Calculated properties

PBEsol run on hexagonal niobium diselenide (space group P63/mmc, hexagonal) finished: N(E) within ~0.4 eV of EF = 0.626 states/eV per atom
PBEsol run on double perovskite DyBa2SbO6 finished: cell volume per atom = 15 Å³/atom [experiment: volume = 14.98 Å³/atom (diffraction)]